Simulation summary

* HoOs2Si2 (space group I4/mmm): DFT-PBE cell volume per atom 16.8 Å³ per atom; vs lab value: volume 16.45 Å³/atom (diffraction)
* Cs2MnFeCl6 (space group P-3m1), element: Fe: PBEsol+U+V (U and V by linear response) highest PBEsol+U+V on-site magnetic moment 4.47 Bohr magnetons
* MnRuO4 (space group I41md): DFT-r2SCAN cell volume per atom 9.9 Å³ per atom
* BaYCuS3 (space group Cmcm): DFT-HSE06 cell volume per atom 23.2 Å³ per atom
* vacancy-ordered double perovskite Cs2SnCl6: HSEsol cell volume per atom 31.2 Å³ per atom; vs lab value: volume 30.97 Å³/atom (diffraction)
* Tl4CdTe3 (space group I4/mcm): DFT-r2SCAN theoretical density 8.66 g cm⁻³, cohesive energy of the solid 2.37 eV per atom, N(EF) 0.046 per eV per atom
* CsLaS2 (space group R3m): DFT-HSE06 calculated direct band gap 3.66 eV
* Pb2CdWO6 (space group C2): DFT-r2SCAN theoretical density 9.49 g cm⁻³, energy above the convex hull of competing phases 20 meV atom⁻¹, cohesive energy of the solid 4.91 eV per atom
* BaMnSi2O6 (space group P2_1): r2SCAN+U magnetization M 0.00 Bohr magnetons per atom
* cubic TiF3: DFT-PBE magnetization M 0.25 Bohr magnetons per atom
* NaAlTe2 (space group P-4m2): DFT-r2SCAN cell volume per atom 34.2 Å³ per atom
* Cs2V2HCl5 (space group Amm2): r2SCAN+U+rVV10 largest atomic magnetic moment 1.95 Bohr magnetons, magnetization 0.00 T